Simulation summary

NaYRuH6 [F-43m] was studied in GW (G0W0 from r²SCAN), where its calculated band gap E_g equals 3.9 eV. Zr2HfS2Se4 [P3m1, No. 156] was studied in DFT (LDA), where its calculated band gap E_g equals 0.2 eV. Hf2NiSn3 [R-3m] was studied in LAK, where its calculated band gap E_g equals 0.0 eV. Within N12-SX, Ge3Si [P3m1, No. 156] (-2% biaxial strain in the (0001) plane) is found to have a calculated band gap E_g of 0.8 eV. Ba2GeO4 [I4/mmm] was studied in GW (G0W0 from r²SCAN), where its calculated band gap E_g equals 4.5 eV. Within HSE12+SOC, Nb2Ti2CN3 [Imm2, No. 44] is found to have a calculated band gap E_g of 0.0 eV. Within BEEF-vdW, Zn2Cd3S4Se [R3m, No. 160] (-1% uniaxial strain along [11-20]) is found to have a calculated band gap E_g of 0.6 eV. Ga2AuPdCa [I-4m2, No. 119] was studied in hybrid DFT (HSE06), where its calculated band gap E_g equals 0.0 eV. Within DFT (r2SCAN), AuZr [P4/mmm, No. 123] (on the lattice of TiAu) is found to have a calculated band gap E_g of 0.0 eV. Fe4AlGaB4 [C2/m] was studied in hybrid DFT (HSE06), where its calculated band gap E_g equals 0.0 eV. PdNiIr4La4 [C2/m, No. 12] was studied in r²SCAN-L, where its calculated band gap E_g equals 0.0 eV. In2GaBBi2Sb2 [Pmm2, No. 25] was studied in HISS, where its calculated band gap E_g equals 0.0 eV. Within hybrid DFT (HSE06), Zn2BaSiGe [Imm2, No. 44] is found to have a calculated band gap E_g of 0.0 eV. CdZnLi2Rb2Se4 [C222, No. 21] (on the lattice of Rb2Li2MgZnSe4) was studied in GW (G0W0 from r²SCAN), where its calculated band gap E_g equals 3.3 eV. Within PBEsol+D3(BJ), BaCa3Se4 [Cmmm] (on the lattice of BaCa3S4) is found to have a calculated band gap E_g of 1.5 eV. Experiment gives unstrained AuAg3Se2 (I4132) a band gap of 0.9 eV (powder, diffuse reflectance). Within hybrid DFT (HSE06), AuAg3Se2 [R32, No. 155] (on the lattice of Ag3AuS2) is found to have a calculated band gap E_g of 1.7 eV. Within hybrid DFT (HSE06), dicobalt nitride (Co2N) [Pnnm, No. 58] (+1.8% shear strain between [001] and [100]) is found to have a calculated band gap E_g of 0.0 eV. Within HISS, Nb5Ti [C2/m, No. 12] is found to have a calculated band gap E_g of 0.0 eV. AlInPt2Cd4 [P-6m2, No. 187] was studied in DFT (r2SCAN), where its calculated band gap E_g equals 0.0 eV. Within DFT-PBEsol, YAcRb2Te2S2 [P2/m, No. 10] is found to have a calculated band gap E_g of 1.7 eV. Within DSH, TiSnF6 [Fm-3m, No. 225] (on the lattice of SnHfF6) is found to have a calculated band gap E_g of 7.5 eV. ZnLiRbF6 [P312, No. 149] (-1.5% uniaxial strain along [0001]) was studied in hybrid DFT (HSE06), where its calculated band gap E_g equals 0.0 eV. RhAg2Ru3Mo2 [Amm2, No. 38] (on the lattice of Mo2Ru3Ir2Rh) was studied in hybrid DFT (HSE06), where its calculated band gap E_g equals 0.0 eV. Within B1WC, B2BrI5 [Pm, No. 6] (at 8 GPa) is found to have a calculated band gap E_g of 2.6 eV. Within r²SCAN+rVV10, Al2Ga3P4N [R3m, No. 160] is found to have a calculated band gap E_g of 0.0 eV. Within optPBE-vdW, Ge2SiC [Pmm2, No. 25] (-1.5% biaxial strain in the (001) plane) is found to have a calculated band gap E_g of 0.0 eV. Within TASK, SrCa2P2 [P-3m1] is found to have a calculated band gap E_g of 2.8 eV. HgNaLiF6 [P312, No. 149] was studied in hybrid DFT (HSE06), where its calculated band gap E_g equals 0.0 eV. Within SOGGA, Al3NiTa2 [P63/mmc, No. 194] (at 5 GPa) is found to have a calculated band gap E_g of 0.0 eV. Within TM, Cu3Ru [Pmmm, No. 47] is found to have a calculated band gap E_g of 0.0 eV. Sc2Te2Se [Cc] was studied in DSH, where its calculated band gap E_g equals 1.3 eV. VTiB2 [Amm2] (at 10 GPa) was studied in hybrid DFT (HSE06), where its calculated band gap E_g equals 0.0 eV.